[SCAN] hexagonal Er in P6₃/mmc, #194: V/N = 29.9 Å³ per atom [experiment: volume = 30.64 Å³/atom (diffraction)]